At the r²SCAN+D3(BJ)-ATM level, beta-InSe (under biaxial strain of -1.5% in the (0001) plane) shows an electron effective mass of 0.13 m0. In experiments on unstrained InSe (phase not stated), the electron mass is 0.143 m_e.

According to HSE06@PBE, GeSi3 (space group P2/m) (+1% uniaxial strain along [100], other dimensions held) has a calculated bandgap energy of 0.8 eV.

At the r²SCAN+rVV10 level, alpha-MoO3 (remark: doubtful: it includes the strain energy of another functional's geometry) shows an energy relative to the P21/m phase of -0.05 meV atom⁻¹.

At the LAK level, Ga3AlO6 (space group R3) (under biaxial strain of -1% in the (0001) plane) shows a calculated lowest direct bandgap of 4.334 eV. Experimentally, Al0.5Ga1.5O3 (alloy, monoclinic beta, C2/m) has a band gap of 5.15 eV (film, XPS energy loss onset).

At the PBE level, YTiO3 (space group Pm-3m) shows a calculated density of 5.228 g cm⁻³, a mean nearest-neighbor separation of 2.104 Å, a unit cell dimension a of 3.886 Å and a mean Ti-site bond distance (CN = 6) of 1.943 Å.

According to LDA, RuCo2PtSi8 (space group P2/m) has a density of electronic states g(E) within roughly 0.4 eV on either side of the Fermi level of 0.349 states/eV per atom.

According to PBEsol, PbTaCSn (space group P3m1) has a calculated bandgap energy of 0.0 eV.

According to LDA, Li6In5Al (space group P3m1) (at 5 GPa) has a density of electronic states g(E) within roughly 0.4 eV on either side of the Fermi level of 0.144 states/eV per atom.

According to SCAN, In2BP2As (space group Imm2) has an electron effective mass of 0.31 m0.

At the PBEsol level, SrSc2SnO6 (space group R32) shows a formation energy from the elements of -2.8 eV atom⁻¹.

At the SevenNet-0 (machine-learned potential) level, SiSn (space group R3m) shows a V/N of 28 Å³ per atom.

At the PBEsol level, HfZr3O8 (space group Amm2) (+0.5% biaxial strain in the (010) plane) shows a calculated bandgap energy of 4.1 eV.

At the PBEsol level, wurtzite MgSe (space group P63mc) shows a lowest Γ-point phonon frequency excluding acoustic modes (imaginary reported as negative) of 53.83 cm-1.

At the PBE level, WMoN2 (space group P-6m2) (using the TaMoN2 cell parameters) shows a calculated bandgap energy of 0.0 eV.

At the PBE+D3(BJ) level, MgZnS10 (space group C2/m) (using the MgCdS10 cell parameters) shows an electron effective mass of 0.66 m0.

According to HSE06, a two-dimensional crystal of ZrTiSn2Te8 (remark: doubtful: this k-mesh is coarse for a metal) has an E_vac − EF of 5.2 eV.

At the SCAN level, CrFe2Al (space group Fm-3m) shows a density of electronic states g(E) within roughly 0.2 eV on either side of the Fermi level of 0.617 states/eV per atom, a Fermi velocity averaged over the Fermi surface of 1.647 10⁵ m/s, an electron spin polarization in an energy window around EF of 99.94 % and a maximum local spin moment of 1.344 Bohr magnetons.

According to PBEsol, IrCu (space group R-3m) (CuPt-type input structure) has a formation energy from the elements of 0.1 eV atom⁻¹.

At the r2SCAN level, spinel Na2WO4 (uniaxially strained by -4.5% along [111]) shows a calculated lowest direct bandgap of 5.713 eV.

According to PBE, A15 Mo3Ga has a formation energy from the elements of -0.2 eV atom⁻¹. In experiments on it, the formation enthalpy is -66.4 kJ/mol (powder, high-temperature direct synthesis calorimetry).

According to LDA, TaCrCN (space group Pmm2) (remark: doubtful: it includes the strain energy of another functional's geometry) has a formation energy from the elements of -0.6 eV atom⁻¹.

According to PET-OMat-S (machine-learned potential), CuHfTiP3 (space group Pmm2) has a lowest Γ-point phonon frequency excluding acoustic modes (imaginary reported as negative) of 63.51 cm-1.

At the PBEsol level, CsKAgBiBr6 (space group F-43m) (under biaxial strain of +1.5% in the (110) plane) shows a hole effective mass mh* harmonically averaged over directions of 0.340 m0, an E_strain of 1.595 meV atom⁻¹ and a mean in-plane stress σ∥ (positive = tensile) of 0.506 GPa.

According to PBE, Zr2TaCo2Si3 (space group Cmc2_1) (under biaxial strain of -0.8% in the (001) plane) has a density of electronic states g(E) within roughly 0.4 eV on either side of the Fermi level of 0.643 states/eV per atom.